DFT results

## AlCo₂FeC [P4/mmm], (100) in-plane biaxial strain of +2%, no out-of-plane cell relaxation
MACE-MPA-0 (machine-learned potential) results
remark: without LO-TO splitting
top optical phonon: 559 cm-1

## GaAl4As4Sb [Imm2]
HSE results
theoretical band gap: 1.8 eV

## BiNi₆V [P4/mmm], (001)-plane biaxial strain: -1%
HSE results
remark: without LO-TO splitting
top optical phonon: 290 cm-1

## SbPO₂F₆ [P1̄]
HSE06+D3(BJ) results
theoretical smallest direct gap: 7.072 eV
shear modulus (Hill average): 5.69 GPa
Young's modulus (Hill average): 14.59 GPa
Poisson's ratio (Hill average): 0.281

## Zr₃N₄ [R3̄m], (0001)-plane biaxial strain: -0.8%
r²SCAN results
strain normal to the (0001) plane: 0.737 %

## InAgAu [P4/nmm]
r2SCAN+SOC results
density of states within about 0.2 eV of the Fermi level: 0.317 states/eV per atom

## NaNbO3 [P4mm]
rSCAN results
theoretical smallest direct gap: 3.070 eV
observed: NaNbO3 (Pbcm): smallest direct gap = 4.45 eV (295 K, spectroscopic ellipsometry)

## CuBaBSe₃ [C2/m], external pressure of 6 GPa
DFT-LDA results
theoretical smallest direct gap: 0.489 eV

## Bi₅ZnBa₄ [C2/m]
r²SCAN results
density of states within about 0.4 eV of the Fermi level: 0.332 states/eV per atom
shear modulus (Hill average): 15.64 GPa
Young's modulus (Hill average): 39.76 GPa
Poisson's ratio (Hill average): 0.271
longitudinal speed of sound in a polycrystal: 2.635 km/s
transverse speed of sound in a polycrystal: 1.477 km/s

## Nb₅Ti [P6̄m2]
PET-OMat-S (machine-learned potential) results
highest zone-centre vibration of the computed cell: 251.9 cm⁻¹

## BaCaMg [P4/nmm]
r²SCAN results
density: 2.635 g/cm³
mean distance to the nearest neighbour: 3.555 Å
lattice constant a: 4.202 Å
lattice constant c: 14.39 Å
mean distance from the Mg site to its 12 nearest neighbours: 3.810 Å

## WZ AlAs, ε_[0001] = -1.2%, uniaxial
r²SCAN results
lowest optical phonon at the zone centre (negative if imaginary): 74.89 cm⁻¹
mean lattice thermal conductivity at 300 K: 91.11 W/(m K)
lattice thermal conductivity across the c axis at 300 K: 91.32 W/(m K)
lattice thermal conductivity along the c axis at 300 K: 90.69 W/(m K)
mean lattice thermal conductivity at 300 K with a single isotope of each element: 91.11 W/(m K)
observed: unstrained AlAs (F-43m): thermal conductivity = 84 W/(m K) (bulk, approximate value), thermal conductivity = 0.9 W/(cm K) (300 K, lattice part); unstrained AlAs (zincblende, F-43m): thermal conductivity = 0.8 W/(cm K)

## antiperovskite Ca₃NBi, external pressure of 2 GPa
r2SCAN+rVV10 results
volume: 23 Å³/atom
observed: Ca3NBi (Pm-3m) at ambient pressure: volume = 23.36 Å³/atom (diffraction)

## W₄Ti₅ [P3̄m1]
GGA-PBEsol results
remark: without LO-TO splitting
top optical phonon: 255 cm-1

## La2RuCu3 [R-3m]
GGA-PBEsol results
elastic constant C33: 167.3 GPa
elastic constant C44: 45.57 GPa
Drude plasma energy (mean over directions): 3.684 eV
Drude plasma energy (in the basal plane): 3.926 eV
Drude plasma energy (along c): 3.143 eV
resistivity times mean free path, ρλ (mean over directions): 13.70 10⁻¹⁶ Ω m²

## PbGe₃ [P4̄m2]
LAK results
energy of formation: 0.2 eV/atom

## CoGe₂ [P6̄2m]
GGA-PBEsol results
density of states within about 0.2 eV of the Fermi level: 0.777 states/eV per atom
largest spin moment on one atom: 0.466 μB

## Ga5P4As [I-4]
r²SCAN results
remark: without LO-TO splitting
top optical phonon: 389 cm-1

## Rh₂IrTa₃Zr₆ [Cmmm]
HSEsol results
theoretical band gap: 0.0 eV

## zircon VGdO₄
SOGGA results
energy of formation: -3.0 eV/atom

## CoPt4Ni [P4/mmm]
DFT-LDA results
density of states within about 0.2 eV of the Fermi level: 1.398 states/eV per atom
spin polarisation near the Fermi level: -31.08 %
largest spin moment on one atom: 1.855 μB

## Zn₂Pd₃Ti [P4/mmm]
r²SCAN results
volume: 14 Å³/atom

## ordered Mg₀.₂₅Cd₀.₇₅S₀.₅Se₀.₅ [Fmm2]
PET-OMat-S (machine-learned potential) results
shear modulus (Hill average): 16.59 GPa
Young's modulus (Hill average): 44.73 GPa
Poisson's ratio (Hill average): 0.348
longitudinal speed of sound in a polycrystal: 3.996 km/s
transverse speed of sound in a polycrystal: 1.929 km/s
elastic Debye temperature: 214.7 K

## t-ZrO₂, (100)-plane biaxial strain: +2%
r²SCAN results
energy relative to the unstrained cell: 7.136 meV/atom
mean in-plane stress, positive in tension: 5.040 GPa